Calculated properties

Calculations on PtSn$_4$ (space group No. 68) with DFT (r2SCAN) yield a volume of 24.0 A^3/atom. Experimentally, it has a volume of 23.39 Å³/atom (diffraction). With MACE-MPA-0 (machine-learned potential), we obtain for a neutral Fe-site vacancy in FePtNi$_2$ (space group No. 65) (32-atom supercell, referenced to the pure elements) an E$_{form}$ of 1.26 eV. With r2SCAN+D3(BJ), we obtain for a neutral In-site vacancy in CsInO$_2$ (space group No. 194) (32 atoms/cell) a total magnetic moment per cell of 3 μ_B and a largest local magnetic moment (spin contribution) of 0.425 μ_B. Calculations on the (11-20) surface of AlBSb2 (space group R3m) (8.0 Å film) with r2SCAN+rVV10 yield an ionization potential of 4.97 eV. Calculations on the (11$\bar{2}$0) facet of alpha-alane (aluminium hydride) (4.4 Å slab) with DFT (PBE) yield an ionization potential of 6.43 eV. With DFT (PBEsol), we obtain for Hf6CN5 (space group C2/m) a D(E) averaged from about 0.4 eV below to about 0.4 eV above E$_F$ of 0.264 states/eV per atom. Calculations on the (010) surface of In2AlAs3 (space group Imm2) (12.6 Å film) with WC (remark: doubtful: it includes the strain energy of another functional's geometry) yield a γ$_{surf}$ of 0.57 J m-2. With DFT (PBE), we obtain for yttrium niobate (space group No. 13) a length of lattice vector a of 5.133 Å, a b-axis lattice constant of 5.487 Å, a length of lattice vector c of 5.339 Å, a crystal density of 5.458 g/cc, an avg. NN distance r$_{NN}$ of 1.978 Å and a cell angle beta (conventional cell) of 95.89 deg. In the lab, YNbO4 (β-fergusonite, C2/c) shows a density of 5.57 g/cm³ (calculated from cell). Calculations on the (001) surface of stishovite (SiO2) (space group P42/mnm) (5.4 Å film) with DFT (PBEsol) yield a conduction band minimum below the vacuum level of 3.34 eV. As measured, SiO2 (phase not stated) has an electron affinity of 0.9 eV. With HSE06@PBE, we obtain for a neutral Hf-site vacancy (next to 4 S and 2 Se) in a sheet of HfSSe (27 atoms/cell) a calculated width of the largest electronic gap close to E$_F$ of 2.351 eV and a calculated gap between the highest occupied and lowest unoccupied levels of 2.351 eV. With SCAN, we obtain for ordered Sn$_{0.5}$Ge$_{0.25}$Si$_{0.25}$ (space group No. 160) a D(E) averaged from about 0.4 eV below to about 0.4 eV above E$_F$ of 0.034 states/eV per atom. Calculations on cadmium(II) sulfide (space group No. 194) with DFT (PBEsol) yield a volume of 20.1 A^3/atom. In the lab, CdS (F-43m) shows a volume of 24.81 Å³/atom (diffraction).